crystal & space group & system & experimental value & theory & remark & result \\
\hline
TiGaBr6 & R-3 & - & - & PBEsol & - & volume 25.9 Å3/atom \\
HfTiRhCu3 & P4mm & on the lattice of HfTiRhAu3 & - & PBEsol & - & D(E) averaged from about 0.2 eV below to about 0.2 eV above EF 0.641 states/eV per atom; electron spin polarization in an energy window around EF 17.93 %; maximum local spin moment 0.220 Bohr magnetons \\
Mg2ZrTiO6 & R3 & - & - & rigid-ion Morse (force field) & - & volume 11.0 Å3/atom \\
PbSrPBr & R3m & +1.5% uniaxial strain along [1-100] & - & r2SCAN & - & mh* (harmonic average over directions) 0.838 mₑ \\
phosphorus(III) fluoride & Ama2 & at 8 GPa & - & r2SCAN+D3(BJ) & doubtful & electron effective mass m* 2.09 mₑ \\
Ge7Se6Te & C2/m & - & - & PET-OMat-S (machine-learned potential) & without LO-TO splitting & maximum zone-center phonon frequency (no LO-TO splitting) 171 cm-1 \\
Rb2CdGeO4 & I-4 & - & - & MACE-MPA-0 (machine-learned potential) & - & formation energy from the elements -1.70 eV atom⁻¹ \\
MgAg2GeSe4 & Ama2 & - & - & MS1 & doubtful: it includes the strain energy of another functional's geometry & total-energy difference E − E(ordered I-4) 9.095 meV atom⁻¹ \\
CrIr3 & Pm-3m & +1.5% uniaxial strain along [111] & - & OFR2 & - & volume 13.7 Å3/atom \\
manganic chloride & R-3 & - & - & HSEsol & - & net magnetic moment μ 1.00 μB/atom \\
elemental rhodium & Fm-3m & +1% biaxial strain in the (110) plane & unstrained Rh (Fm-3m): band gap 0 eV (a metal, no gap) & LDA & - & calculated bandgap 0.00 eV \\
Nb5Ir & Cmmm & at 12 GPa & - & LDA (VWN) & - & D(E) averaged from about 0.2 eV below to about 0.2 eV above EF 0.582 states/eV per atom \\
Y2Ir2Co & Immm & at 5 GPa & - & PET-OMat-S (machine-learned potential) & - & volume 18.8 Å3/atom \\
PbSn4Se5 & C2/m & - & - & SevenNet-l3i5 (machine-learned potential) & - & bulk modulus B0 46 GPa \\
caesium lead triiodide & Cmcm & +0.8% biaxial strain in the (001) plane & - & PET-OMAD-S (machine-learned potential) & - & E_strained − E_unstrained 0.317 meV atom⁻¹; avg. in-plane stress (+ = tension) 0.139 GPa \\
Ba2LaSbO6 & Fm-3m & - & - & GAM & - & volume 16.7 Å3/atom \\
Fe9Al2Pt & P-3m1 & - & - & PET-OMat-S (machine-learned potential) & - & volume 12.4 Å3/atom \\
YLuC3N6 & Cm & on the lattice of YScC3N6 & - & DD-PBE0 & - & power reflection coefficient at 589 nm 12.72 %; refractive index n (λ = 589 nm) 2.109; extinction coefficient k at 589 nm 0.000; refractive index n (λ = 193 nm) 2.906; extinction coefficient k at 193 nm 0.966 \\
ScMnCl5 & C2/c & spins parallel & - & PBEsol & - & cell length a 9.722 Å; length of lattice vector b 9.488 Å; length of lattice vector c 9.575 Å; calculated density 2.408 g/cm3; average nearest-neighbor distance 2.364 Å \\
Ni2RhAl4 & R-3m & - & - & PET-OMat-S (machine-learned potential) & - & VRH shear modulus G 86.01 GPa; aggregate Young's modulus Y (VRH) 213.7 GPa; elastic constant C11 257.1 GPa; elastic constant C12 90.87 GPa; elastic constant C13 72.65 GPa; elastic constant C33 257.3 GPa \\
MgK2SnS4 & P-42m & - & - & LDA & - & electron effective mass m* 0.31 mₑ \\
palladium diselenide & Fd-3m & - & - & LDA & - & D(E) averaged from about 0.4 eV below to about 0.4 eV above EF 0.321 states/eV per atom \\
Co3Ni & P-6m2 & at 16 GPa & - & PBEsol+DMFT & - & highest long-lived on-site d-electron moment in the paramagnetic (PM) phase 0.640 Bohr magnetons; largest instantaneous d-shell moment m_inst 1.563 Bohr magnetons; quasiparticle mass enhancement 1/Z 1.915 \\
Hf3S2SeTe3 & R3 & - & - & r2SCAN+D3(BJ) & - & median of the energy distribution of optical transitions 2.081 eV \\
Sn2GeC & I-42d & - & - & SevenNet-0 (machine-learned potential) & - & volume 22.0 Å3/atom \\
NiNb2O6 & Cmmm & - & NiNb2O6 (Pbcn): volume 11.16 Å³/atom (diffraction) & r2SCAN & not the ground state & volume 11.3 Å3/atom \\
Ba3SrFe2Se9 & P3m1 & - & - & r2SCAN & not the ground state & formation energy from the elements -1.20 eV atom⁻¹ \\
Pb4Sn3S7 & Imm2 & -3% uniaxial strain along [100] & - & HSE06 & - & calculated bandgap 0.00 eV \\
Sr2IrPt3In4 & P-4m2 & - & - & HSE06 & - & volume 23.0 Å3/atom \\
CsMnSb & P4/nmm & - & - & PBEsol & - & volume 31.8 Å3/atom \\
Sc4PAsBi2 & P2/m & - & - & HSE06 & - & D(E) averaged from about 0.2 eV below to about 0.2 eV above EF 0.159 states/eV per atom \\
C16H24Cl2N2O4 & P-1 & -2% biaxial strain in the (001) plane & - & HSE06+D3 & - & calculated min. direct gap 2.598 eV; E_strained − E_unstrained 0.604 meV atom⁻¹; avg. in-plane stress (+ = tension) -0.417 GPa \\